RPA predicts that 211 MAX phase Ta2AlC (on the r2SCAN structure) has a bulk modulus K of 202 GPa. Experiment gives Ta2AlC (P63/mmc) a bulk modulus of 251 GPa (MAX phase).
r2SCAN gives Fe2As (P4/nmm) a bulk modulus K of 114 GPa. As measured, it has a bulk modulus of 168.6 GPa (high-pressure synchrotron X-ray diffraction).
HSEsol predicts that Nb2SnC MAX phase (P63/mmc) has a bulk modulus K of 193 GPa. When it is measured, the bulk modulus is 180 GPa (MAX phase).
HSE06+D3 gives rock-salt lanthanum monotelluride a bulk modulus K of 69 GPa. Experimentally, it has a bulk modulus of 60.6 GPa.
r2SCAN predicts that orthorhombic lanthanum gallium oxide (Pnma, no. 62) has a bulk modulus K of 180 GPa. In the lab, it shows a bulk modulus of 165 GPa (second-order Birch-Murnaghan fit to published V-P data).
rev-vdW-DF2 gives aluminium antimonide a bulk modulus K of 51 GPa. In experiments on AlSb (F-43m), the bulk modulus is 58 GPa (zincblende).
LAK predicts that geikielite (magnesium titanium trioxide) has a bulk modulus K of 178 GPa. Measurements on MgTiO3 (R-3) find a bulk modulus of 161 GPa (single crystal, high-pressure single-crystal X-ray diffraction).
revTPSS predicts that caesium silver bismuth bromide double perovskite has a bulk modulus K of 22 GPa. Experimentally, it has a bulk modulus of 27.3 GPa.
BEEF-vdW predicts that orthorhombic magnesium thioindate (Imma, no. 74) has a bulk modulus K of 63 GPa.
rev-vdW-DF2, Reuss's bound, as under hydrostatic pressure gives rhodochrosite (MnCO3) (R-3c) a bulk modulus K of 100 GPa. When MnCO3 (R-3c) is measured, the bulk modulus is 108 GPa (compression equation of state).
LDA gives paraelectric caesium dihydrogen phosphate a bulk modulus K of 32 GPa.
PBE gives rhombohedral calcium subnitride (R-3m, no. 166) a bulk modulus K of 34 GPa. In the lab, it shows a bulk modulus of 48.9 GPa (powder, synchrotron XRD in a diamond anvil cell without pressure medium).
BLYP gives C15 CaAl2 (Fd-3m, no. 227) a bulk modulus K of 48 GPa. Measurements on CaAl2 (Fd-3m) find a bulk modulus of 47 GPa.
revPBE+D3 predicts that hexagonal lanthanum sesquioxide (P-3m1, no. 164) has a bulk modulus K of 117 GPa. Experiment gives La2O3 (P-3m1) a bulk modulus of 113 GPa (A-type hexagonal).
r²SCAN+D4 gives cubic sodium chlorate a bulk modulus K of 32 GPa. In the lab, NaClO3 (P213) shows a bulk modulus of 25.6 GPa (298 K, adiabatic).
SCAN predicts that stibnite Sb2S3 (Pnma) has a bulk modulus K of 28 GPa. As measured, it has a bulk modulus of 26.9 GPa (pressure-volume equation of state).
BEEF-vdW predicts that uvarovite garnet Ca3Cr2Si3O12 has a bulk modulus K of 139 GPa. In the lab, Ca3Cr2Si3O12 (Ia-3d) shows a bulk modulus of 162 GPa (uvarovite, powder, isothermal, static compression).
B3LYP, Reuss's bound, as under hydrostatic pressure gives szomolnokite (FeSO4·H2O) (C2/c) a bulk modulus K of 42 GPa. Measurements on FeSO4·H2O (C2/c) find a bulk modulus of 45 GPa (high-pressure diffraction).
HSE06+D3 gives zinc telluride a bulk modulus K of 54 GPa. When it is measured, the bulk modulus is 50.6 GPa (zinc blende (ZnTe-I), powder, high-pressure XRD).
vdW-DF2 gives FeV2O4 (Fd-3m) a bulk modulus K of 166 GPa.
r²SCAN+D3 gives pseudobrookite-type magnesium dititanate a bulk modulus K of 181 GPa. As measured, MgTi2O5 (Cmcm) has a bulk modulus of 158 GPa (karrooite, pseudobrookite type, disordered cations, isothermal, K' fixed at 4, high-pressure X-ray diffraction).
PBE, Reuss's bound, as under hydrostatic pressure gives 1T-titanium(IV) selenide (P-3m1, no. 164) a bulk modulus K of 4 GPa.
RPBE predicts that rock-salt PbTe (Fm-3m) has a bulk modulus K of 34 GPa. In experiments on PbTe (Fm-3m), the bulk modulus is 41.1 GPa (NaCl type, single crystal, 298 K, ultrasonic).
AM05 gives cubic ceric oxide a bulk modulus K of 187 GPa. In the lab, it shows a bulk modulus of 220 GPa (fluorite).